Calculated properties

According to DFT (PBEsol), NiSnO3 (nickel stannate) (R-3) has a cell volume per atom of 11.0 A^3/atom.
At the AM05 level, γ′-Ni3Al (Pm-3m) (+1.6% biaxial strain in the (001) plane) shows a frequency of the lowest Γ-point optical mode (negative values denote imaginary frequencies) of 203.1 1/cm.
According to TM, Ga2InN6Y3 (C2/m) (remark: doubtful: the gap is so narrow that the bands may be inverted) has a mh* (harmonic average over directions) of 0.579 m_0.
According to PET-OMat-S+D3(BJ) (machine-learned potential), Al2GaInSe3Te (Cm) has a compression modulus of 26 GPa.
According to PET-OMAD-S (machine-learned potential), HgPb3STe3 (R3m) (remark: without LO-TO splitting) has a highest Γ-point phonon frequency of 175 1/cm.
At the HSE06 hybrid DFT level, TlCu3O2 (P-3m1) (remark: doubtful: two programs disagree under PBEsol) shows a c of 4.194 Å.
According to r2SCAN meta-GGA, BaF4Hg (P4/mmm) (remark: doubtful: two programs disagree under PBEsol) has an extinction coefficient at 193 nm of 0.514.
At the MACE-MPA-0 (machine-learned potential) level, CdO6SnTe (P312) shows a frequency of the lowest Γ-point optical mode (negative values denote imaginary frequencies) of 104.4 1/cm.
At the HSE06 hybrid DFT level, AgAl3CuPt (Pmm2) shows a formation energy of -0.36 eV per atom.
At the r2SCAN meta-GGA level, AgMg4Pd (P4/mmm) shows a formation energy of -0.33 eV per atom.
At the PET-OMAD-S (machine-learned potential) level, In3AlNSb3 (Amm2) (+3% shear strain between [010] and [001]) (remark: without LO-TO splitting) shows a highest Γ-point phonon frequency of 447 1/cm.
According to QSGW, Li7O6Ta (R3) has a calculated Eg (direct) of 8.403 eV.
At the r2SCAN meta-GGA level, BrCl3Na4 (Pm-3m) shows a formation energy of -2.04 eV per atom.
At the DFT-LDA level, Ag2AsNi2P (P4mm) (in the Rh2Ni2AsP lattice) shows a density of states N(E) averaged over approximately EF ± 0.2 eV of 0.617 states/eV per atom.
According to r2SCAN+D3(BJ), AgBr2Cl2Cu (C2) (remark: not the ground state) has a magnetization M of 0.23 μ_B/atom.
At the DFT-LDA level, Br6PRb (C2/m) (in the RbPCl6 lattice) shows a calculated energy gap of 0.00 eV.
According to r2SCAN meta-GGA, HfNb5 (C2/m) has a frequency of the lowest Γ-point optical mode (negative values denote imaginary frequencies) of 93.04 1/cm.
According to WC, BGaIn2P4 (Pmm2) has a calculated Eg (direct) of 0.703 eV.
At the mBEEF level, AlMg3Ti4 (P4/mmm) shows a cell volume per atom of 17.8 A^3/atom.
According to r2SCAN meta-GGA, Hf2KN3 (P-3m1) has a mh* (harmonic average over directions) of 0.466 m_0.
At the rVV10 level, AgCuZr2 (P4mm) (remark: doubtful: it includes the strain energy of another functional's geometry) shows a formation energy of -0.12 eV per atom.
At the DFT (PBEsol) level, CoCuPt (Imm2) shows a density of states N(E) averaged over approximately EF ± 0.2 eV of 1.028 states/eV per atom, a mean Fermi speed of 2.917 10⁵ m/s, a spin polarisation of the electronic states near the Fermi level of -68.00 % and a maximum site-projected spin moment of 1.824 μB.
According to r2SCAN meta-GGA, AgCuTi2 (P4mm) has an intrinsic resistivity at 300 K of 20.7 micro-ohm cm.
According to r2SCAN meta-GGA, WCu3 (Pm-3m) has a calculated density of 12.09 g/cm³, an average nearest-neighbor distance of 2.630 Å, an a of 3.719 Å and a mean distance d_avg of the 12 nearest atoms from the Cu site of 2.630 Å.
According to r2SCAN meta-GGA, Ca2GeSnZn2 (P-6m2) has an elastic tensor component C33 of 56.30 GPa, an elastic tensor component C44 of 33.95 GPa, a Poisson's ratio (Hill) of 0.203, a longitudinal wave velocity of the polycrystalline aggregate of 4.596 km/s, a polycrystalline transverse sound velocity of 2.805 km/s and a θD from the mean sound velocity of 322.4 K.
At the DD-PBE0 level, KNO2 (potassium nitrite) (Cm) shows a calculated Eg (direct) of 7.900 eV.
According to HSE06+D3(BJ), V4Se4BrCl3 (Cm) has a mh* (harmonic average over directions) of 0.840 m_0 and a maximum site-projected spin moment of 2.042 μB.
According to DFT (PBEsol), MgS4Se2Zn5 (P3m1) (-1% (0001) biaxial strain) has a low-frequency dielectric constant of 8.9.
According to DFT-LDA, alpha-SnS (Pnma) (at 1.5 GPa) has a cell volume per atom of 22.0 A^3/atom. Experiment gives SnS (Pnma) at ambient pressure a volume of 24.31 Å³/atom (diffraction).
According to r2SCAN+D3(BJ)-ATM, O8Sr3TaV (R3m) has a frequency of the lowest Γ-point optical mode (negative values denote imaginary frequencies) of -134.3 1/cm, a mean high-frequency relative permittivity of 3.474, an orientationally averaged refractive index in the long-wavelength limit of 1.864 and a Δn (ne − no) of 0.026.
According to PET-OMat-S (machine-learned potential), ScSe2Y (P4/mmm) has a compression modulus of 74 GPa.
At the PET-OMAD-S (machine-learned potential) level, Rh4TiZn3 (P4/mmm) shows a compression modulus of 193 GPa.